DFT-PBEsol gives Ge<sub>3</sub>SnTe<sub>4</sub> [I-42m] (on the lattice of Cd3SnTe4) a density of electronic states g(E) within roughly 0.2 eV on either side of the Fermi level of 0.319 states/eV per atom.

r2SCAN+SOC predicts that SnRhBaGe<sub>2</sub> [I4mm] has a density of electronic states g(E) within roughly 0.2 eV on either side of the Fermi level of 0.352 states/eV per atom.

DFT-HSE06 gives β-AlCo (+3% biaxial strain in the (111) plane) a density of electronic states g(E) within roughly 0.2 eV on either side of the Fermi level of 0.214 states/eV per atom, an average band velocity magnitude at E<sub>F</sub> of 3.442 10⁵ m/s, a total energy per atom referenced to zero strain of 28.11 meV/atom and an avg. in-plane stress (+ = tension) of 12.79 GPa.

SCAN gives WTaSe<sub>2</sub>Te<sub>2</sub> [P3m1] a density of electronic states g(E) within roughly 0.2 eV on either side of the Fermi level of 0.496 states/eV per atom.

MN15-L predicts that W<sub>2</sub>HfSi<sub>2</sub>C<sub>5</sub> [R3m] (remark: doubtful: the average over energy may be far from the value at the Fermi level itself, and can even change the other way) has a density of electronic states g(E) within roughly 0.2 eV on either side of the Fermi level of 0.322 states/eV per atom.

DFT-PBEsol predicts that MnInCu<sub>2</sub>Se<sub>4</sub> [I-42m] has a density of electronic states g(E) within roughly 0.2 eV on either side of the Fermi level of 0.308 states/eV per atom, a spin polarization near E<sub>F</sub> of 99.19 %, a Hill shear modulus of 15.40 GPa, an E<sub>VRH</sub> of 42.85 GPa, a c<sub>11</sub> of 76.52 GPa and a c<sub>12</sub> of 62.79 GPa.

r2SCAN+rVV10 gives Zn<sub>3</sub>Pt<sub>2</sub>Nb [P4/mmm] (on the lattice of NbNi2Zn3) a density of electronic states g(E) within roughly 0.2 eV on either side of the Fermi level of 0.259 states/eV per atom.

r2SCAN-L gives Hf2PdIr [Fm-3m] (on the lattice of Hf2MnIr) a density of electronic states g(E) within roughly 0.2 eV on either side of the Fermi level of 0.731 states/eV per atom.

DFT-HSE06 predicts that γ′-Ni3Al [Pm-3m] (+3.6% biaxial strain in the (110) plane, other dimensions held) has a density of electronic states g(E) within roughly 0.2 eV on either side of the Fermi level of 0.262 states/eV per atom, a spin polarization near E<sub>F</sub> of 18.14 %, a maximum spin magnetic moment on a single atom of 0.570 Bohr magnetons, a total energy per atom referenced to zero strain of 35.28 meV/atom and an avg. in-plane stress (+ = tension) of 12.75 GPa. Experimentally, unstrained Ni3Al (cubic Cu3Au type (L1_2), Pm-3m) has an ordered moment of 0.075 μB (for Ni, magnetisation).

DFT-HSE06 gives GaCaSr [P4/nmm] a density of electronic states g(E) within roughly 0.2 eV on either side of the Fermi level of 0.690 states/eV per atom.

DFT-PBEsol predicts that TaCuSi2 [P4/nmm] has a density of electronic states g(E) within roughly 0.2 eV on either side of the Fermi level of 0.182 states/eV per atom, a Hill shear modulus of 110.7 GPa, an E<sub>VRH</sub> of 276.6 GPa, a c<sub>11</sub> of 312.4 GPa, a c<sub>12</sub> of 146.5 GPa and a c<sub>13</sub> of 119.0 GPa.

DFT-PBEsol predicts that Al<sub>4</sub>Ga<sub>3</sub>ZnSr<sub>2</sub> [P-4m2] has a density of electronic states g(E) within roughly 0.2 eV on either side of the Fermi level of 0.198 states/eV per atom.

DFT-PBEsol gives GaInB<sub>2</sub>As<sub>4</sub> [Amm2] (on the lattice of InGaB2P4) a density of electronic states g(E) within roughly 0.2 eV on either side of the Fermi level of 0.048 states/eV per atom.

DFT-HSE06 predicts that ScPdAg [I4mm] has a density of electronic states g(E) within roughly 0.2 eV on either side of the Fermi level of 0.493 states/eV per atom and an average band velocity magnitude at E<sub>F</sub> of 5.264 10⁵ m/s.

sX-LDA gives Zn<sub>2</sub>LaBaSi<sub>2</sub> [P-3m1] (+2% biaxial strain in the (0001) plane) a density of electronic states g(E) within roughly 0.2 eV on either side of the Fermi level of 0.568 states/eV per atom.

SCC-DFTB (tight binding) predicts that hcp Ag (+4.5% shear strain between [0001] and [11-20]) has a density of electronic states g(E) within roughly 0.2 eV on either side of the Fermi level of 0.345 states/eV per atom, an average band velocity magnitude at E<sub>F</sub> of 11.30 10⁵ m/s, a total energy per atom referenced to zero strain of 1.197 meV/atom and a σ<sub>shear</sub> of 0.592 GPa.

WC predicts that AlCu [P6/mmm] has a density of electronic states g(E) within roughly 0.2 eV on either side of the Fermi level of 0.309 states/eV per atom.

r2SCAN+D3(BJ)-ATM predicts that OsB [I4<sub>1</sub>md] has a density of electronic states g(E) within roughly 0.2 eV on either side of the Fermi level of 0.500 states/eV per atom, an average band velocity magnitude at E<sub>F</sub> of 4.150 10⁵ m/s, a free-carrier plasma energy averaged over all directions of 5.212 eV, an intraband plasma frequency ω<sub>p</sub> (E ∥ ab) of 5.336 eV, an ω<sub>p</sub> ∥ c of 4.954 eV and a mean ρ<sub>0</sub> × λ over crystal directions of 9.171 10⁻¹⁶ Ω m².

WC gives NiSiP [F-43m] (on the lattice of NiAlP) a density of electronic states g(E) within roughly 0.2 eV on either side of the Fermi level of 0.582 states/eV per atom, an average band velocity magnitude at E<sub>F</sub> of 5.277 10⁵ m/s and a maximum spin magnetic moment on a single atom of 0.000 Bohr magnetons.

DFT (LDA) predicts that AlYGe [P-62m] has a density of electronic states g(E) within roughly 0.2 eV on either side of the Fermi level of 0.365 states/eV per atom.

DFT-PBEsol gives GaRu<sub>2</sub>Cr [Fm-3m] a density of electronic states g(E) within roughly 0.2 eV on either side of the Fermi level of 0.867 states/eV per atom, an average band velocity magnitude at E<sub>F</sub> of 1.870 10⁵ m/s, a spin polarization near E<sub>F</sub> of 85.90 % and a maximum spin magnetic moment on a single atom of 1.363 Bohr magnetons.

LDA+SOC predicts that CuY<sub>2</sub>Mg [P4mm] has a density of electronic states g(E) within roughly 0.2 eV on either side of the Fermi level of 1.308 states/eV per atom.

DFT-r2SCAN gives NiCo<sub>3</sub>Rh<sub>2</sub> [C2/m] a density of electronic states g(E) within roughly 0.2 eV on either side of the Fermi level of 0.864 states/eV per atom, a spin polarization near E<sub>F</sub> of -58.82 % and a maximum spin magnetic moment on a single atom of 2.088 Bohr magnetons.

DFT-r2SCAN gives Y3PtAl3Sn2 [P-62m] a density of electronic states g(E) within roughly 0.2 eV on either side of the Fermi level of 0.461 states/eV per atom.